Computed values

| Crystal | Space group | Case | Method | Volume [Å³ per atom] | measured |
|---|---|---|---|---|---|
| RbTlSe | R3m | - | r2SCAN+D3(BJ)-ATM | 36.6 | - |
| Ba$_2$CuNiO$_4$ | C2/m, monoclinic | -2% equibiaxial strain in (001) | hybrid DFT (HSE06) | 15.6 | - |
| CaYSi2 | Amm2 | - | TPSS | 22.4 | - |
| Ca10CuAg | I4/mmm | +1.2% biaxial strain in the (110) plane | hybrid DFT (HSE06) | 38.0 | - |
| CdInAlSe$_3$Te | P1, triclinic | - | PET-OMat-S (machine-learned potential) | 30.1 | - |
| AgCu$_2$I$_4$ | I$\bar{4}$, tetragonal | - | DFT (r2SCAN) | 32.5 | - |
| HfPbS3Te | P3m1 | - | vdW-DF2 | 29.6 | - |
| YPd$_2$CuGa$_2$ | P$\bar{3}$m1, trigonal | - | optB88-vdW | 17.3 | - |
| tetragonal tungstic oxide | P4/nmm, tetragonal | - | PET-MAD-S 1.6 (machine-learned potential) | 13.9 | volume 13.83 Å³/atom (diffraction) |
| tetragonal zircon BiVO4 | I41/amd | -0.8% uniaxial strain along [100] | DFT (r2SCAN) | 14.2 | unstrained BiVO4 (I41/amd): volume 14.63 Å³/atom (diffraction) |
| GeSi3 | P2/m | -1.5% biaxial strain in the (010) plane | hybrid DFT (HSE06) | 20.3 | - |
| Ag$_2$Zn$_2$TeO$_6$ | C2/m, monoclinic | at 16 gigapascals | DFT (r2SCAN) | 11.4 | - |
| Cs2CdZnP2 | P-6m2 | - | MS2 | 30.6 | - |
| LaYSn$_2$ | P4/mmm, tetragonal | - | hybrid DFT (HSE06) | 28.6 | - |
| CsBeCl$_3$ | C2/m, monoclinic | - | DFT (PBEsol) | 28.1 | - |
| Co$_3$Si | Fm$\bar{3}$m, cubic | - | LAK | 11.2 | - |